Within TASK on r2SCAN+rVV10 geometries, a shorted capacitor of wurtzite Al0.67Sc0.33N (0001) between SrO-ended SrNbO3(001) electrodes (8 cation planes thick, ordered alloy with zigzag chains of the rarer cation, cubic perovskite SrNbO3 strained to fit the film, abrupt single-domain model) (remark: the same calculation in r2SCAN+rVV10 missed its lab check; an electrode reconstructed; carriers spilled into the film in r2SCAN+rVV10, so barriers and fields reflect a pinned band edge, not the interface; includes any change in the interface's bonding) is found to have a ferroelectric modulation of the electron barrier height (polarisation away from minus towards the electrode) of 2.72 eV.

the gas-phase reaction Al(CH3CH(CH2)CH3)Br2 → Al(CH3CH(CH2)CH3)Br + Br was studied in ωB97M(2)//PBE0-D3(BJ) (remark: not checked against measurements), where its reaction enthalpy at 298 K equals 426.5 kJ/mol.

The reaction [C4H9O3P]H* + HfI4 → [C4H9O3P]HfI3* + HI at a full inhibitor layer of butylphosphonic acid (bound by BuPO3H2 + OH* → PC4H10O3* + H2O; 3.3 per nm²), less one molecule per cell, on amorphous HfO2 with 6.7 OH/nm² (in-plane cell area 1.19 nm², pressure of the gas 10 Pa) was studied in transition-state theory on r2SCAN+rVV10 (remark: not checked against measurements; one patch of a glass that a learned potential made; with estimated vibrations), where its base-10 logarithm of the per-site net rate in s⁻¹ at 150 °C, assuming no competing reactions equals 2.5, its base-10 logarithm of the per-site net rate in s⁻¹ at 250 °C, assuming no competing reactions equals 3.8 and its base-10 logarithm of the per-site net rate in s⁻¹ at 350 °C, assuming no competing reactions equals 3.6.

Within r2SCAN, Ca7Tl3N2 [Cmmm] (axes c < a < b) is found to have a lattice constant a of 4.916 Å, a b-axis lattice constant of 24.711 Å and a length of lattice vector c of 4.836 Å. As measured, Ca7Tl3N2 (Cmmm) has a = 4.9, b = 24.76, c = 4.88 Å (diffraction, on the paper's own axes).

Within r2SCAN+rVV10, Mo(CO)6 adsorbed on a full inhibitor layer of butylphosphonic acid (bound by BuPO3H2 + OH* → PC4H10O3* + H2O; 3.4 per nm²) on amorphous SiO2 with 4.1 OH per nm² (1.45 nm² cell) (remark: not checked against measurements; one patch of a glass that a learned potential made; the slab has a lower form) is found to have an E_ads of the molecule (negative = bound) of -0.82 eV.

Ag_6 on single-layer MoS2 (not reacted with the substrate) was studied in RPA@PBEsol//r2SCAN+rVV10 (remark: the flat form isn't level; not checked against measurements; its convergence wasn't tested), where its energy of the heaped or upright form less the flat-lying form equals -0.24 eV.

A potassium-on-bismuth substitution in ferroelectric strontium bismuth tantalate (μi = μi(pure element) for every species) was studied in r2SCAN with HSE06 band edges (remark: not checked against measurements), where its ΔHf (EF = E_VBM + Eg/2) equals 0.12 eV and its defect charge state q (EF at midgap) equals -2 e.

the gas-phase dissociative electron attachment e⁻ + TaCl(OEt) → TaCl⁻ + OEt was studied in PBE0-D3(BJ)//ωB97X-D3(BJ) (remark: not checked against measurements; a ground state's spin is unsure; a structure keeps a stray imaginary mode), where its thermochemical onset at 0 K equals 4.13 eV.